Computed values

Task: estimate the r2SCAN+rVV10 result for LiBa₂NpO₆ (space group Fm3̄m).
Answer: total magnetic moment per atom 0.00 Bohr magnetons per atom

Task: estimate the DFT code (PBEsol) result for Si: the Si(001) surface with 1 N, 2 O and 2 H added, structure 7cbcbe.
Answer: E_rel (start = 0) -0.78 eV

Task: estimate the GGA-PBE result for Cu–0.11% Zr with a grain size of 120 nm and Σ5(100) twist grain boundaries.
Answer: Ea for metal self-diffusion in the solute-decorated GB 1.01 eV and E_segr -0.976 eV

Task: estimate the r2SCAN+rVV10 result for LiHg₄Po₅(101) (space group I4̄).
Answer: specific surface energy 0.19 J/m2

Q: What does r2SCAN+U, scaled to measurement give for BaZnBr₄ (space group Pnna)?
A: The Mn²⁺ emission energy (r2SCAN+U) is 2.34 eV.

Q: What does GGA-PBE give for LuSi (space group I41/amd)?
A: The total magnetic moment per atom is 0.00 Bohr magnetons per atom.

Q: What does r2SCAN+rVV10 give for BaCd₂P₂(101̄1) (space group P3̄m1)?
A: The specific surface energy is 0.57 J/m2.

Task: estimate the r2SCAN+rVV10 result for CeRhSb (space group P6₃/mmc).
Answer: ΔHf -1.01 eV atom⁻¹

Q: What does r2SCAN+rVV10 give for Cs₂Pt₄AuP₂ (space group Cmmm)?
A: The volumetric mass density is 10.23 g cm⁻³, the ΔE vs. competing phases is 32 meV per atom, the E_coh per atom is 4.60 eV atom⁻¹ and the total DOS at the Fermi energy is 0.20 per eV per atom.

Task: estimate the r²SCAN result for LaIrSi₃ (space group I4mm).
Answer: V/N 18.1 A^3/atom
Experiment gives it a volume of 18.04 Å³/atom (diffraction).

Task: estimate the r²SCAN result for tetragonal SiS2 (space group I-42d).
Answer: ΔHf -0.74 eV atom⁻¹
When SiS2 (Ibam) is measured, the formation enthalpy is -250.6 kJ/mol (298 K).

Q: What does r²SCAN give for Sr₂CoSbO₆ (space group P1̄)?
A: The calculated Eg^dir is 0.93 eV.

Task: estimate the GGA-PBE result for RhZnGa (space group Fdd2).
Answer: calculated band gap 0.00 eV

Q: What does r²SCAN give for SrThSc₂Si₂ (space group P4/nmm) (remark: the magnetic order is undecided)?
A: The maximum on-site magnetic moment is 0.18 μ_B, the saturation magnetization is 0.00 T, the absolute DOS spin polarization at EF is 0.0 % and the ferromagnetic stabilization energy relative to the lowest competing magnetic order is 0.0 meV per magnetic atom.

Task: estimate the GGA-PBE result for ThRuB₂(010) (space group Pnma).
Answer: work function Φ 4.10 eV

Task: estimate the VASP (PBEsol with hybrid band edges) result for GaAs doped to 10^20.7 cm⁻³ with beryllium, grown at 1000 °C in 10^−1 bar of hydrogen with the anion chemical potential a fraction 0.75 of the way from the anion-poor to the anion-rich limit, and subsequently annealed at 550 °C (remark: in holes, at the solubility limit).
Answer: log₁₀ of the upper limit on doping in cm⁻³ 20.33

Task: estimate the PET-MAD result for CaNi₂Zn₃(101̄0) (space group P6/mmm).
Answer: transition-state energy for NH₃ dissociation (MLIP energies and geometries) 0.20 eV, ΔE_ads of undissociated NH₃ (relaxed and computed with an ML potential) -0.75 eV and E_ads(dissociated NH₃, adjacent fragments, MLIP//MLIP) -1.64 eV

Q: What does vdW-DF-cx give for Zn₂TeSe (space group P4̄m2)?
A: The ΔHf is -0.50 eV atom⁻¹.

Task: estimate the r2SCAN+D4 result for B4O5S (space group P1).
Answer: calculated Eg^dir 5.45 eV

Q: What does RPBE give for PtPbBi(100) (space group P2₁3)?
A: The ΔE_H (RPBE) is 0.20 eV.

Q: What does VASP (RPBE) give for the (111) surface of platinum at 100 Pa and 350 °C (remark: counted from water less hydrogen)?
A: The ΔE_O is 1.29 eV.

Q: What does VASP (PBE+U) give for Ba-doped GaN?
A: The trap energy ET − EV is 1.216 eV, the log10 of the hole-capture rate coefficient is -9.07 cm³/s, the peak temperature in deep level transient spectroscopy is 579 K and the energy of the luminescence band is 1.60 eV.

Q: What does VASP (PBEsol with hybrid band edges) give for GeO2, doped with 10^15.6 cm⁻³ Al and 10^16 cm⁻³ F, grown at 1300 °C with anion share 0.4 and 10^−2.5 bar of hydrogen, annealed at 700 °C (remark: hydrogen from H2 or its compound with the anion, whichever gives it the lower chemical potential)?
A: The thermal ionisation energy of the acceptor is 0.313 eV.

Task: estimate the HSE06+D3 result for GaAlS3 (space group R-3m).
Answer: calculated Eg^dir 2.96 eV and ΔE vs. competing phases 28 meV per atom

Task: estimate the r2SCAN+rVV10 result for KLiAu₂O₄(100) (space group Pmmm).
Answer: ionization potential (semilocal DFT) 3.92 eV and χ (semilocal DFT) 2.33 eV

Task: estimate the GGA-PBE result for the HO-Si-NH-Si(O)-CH₃ dimer structure at ε = +0.5%.
Answer: combined strain and steric hindrance energy 0.58 eV per dimer and ionization potential (IP) 4.25 eV

Task: estimate the Quantum ESPRESSO (PBE) result for a 20 µm thick 3C-SiC layer doped at 5 × 10¹⁵ cm⁻³ (remark: an upper limit).
Answer: log₁₀ J_tun at breakdown -20 A/cm²

Q: What does our DFT code (PBEsol) give for Al2O3: α-Al2O3 with 4 N added and 2 O removed, in charge state −2, structure a8b422?
A: The E_rel (start = 0) is -0.57 eV.

Q: What does r²SCAN give for Cr₅Ge₃ (space group I4/mcm) (without spin polarization)?
A: The volumetric mass density is 7.98 g cm⁻³, the E_coh per atom is 3.42 eV atom⁻¹ and the total DOS at the Fermi energy is 0.872 per eV per atom.

Q: What does VASP (mBJ) give for a doped GaP layer (d = 0.7 µm, N = 5·10¹⁵ cm⁻³)?
A: The breakdown voltage VB is 39.8 V and the ionization threshold energy for electrons is 3.45 eV.

Q: What does r²SCAN give for NdBeON (space group P63mc)?
A: The volumetric mass density is 4.70 g cm⁻³.

Q: What does VASP (PBE, half hole) give for the H₃C-Si-CH₂-Si(O)-H dimer configuration (ε = +1.5%)?
A: The O 1s core-level shift is -1.51 eV, the Si 2p chemical shift for the left atom is 0.51 eV and the Si 2p binding energy shift of the right atom is 0.83 eV.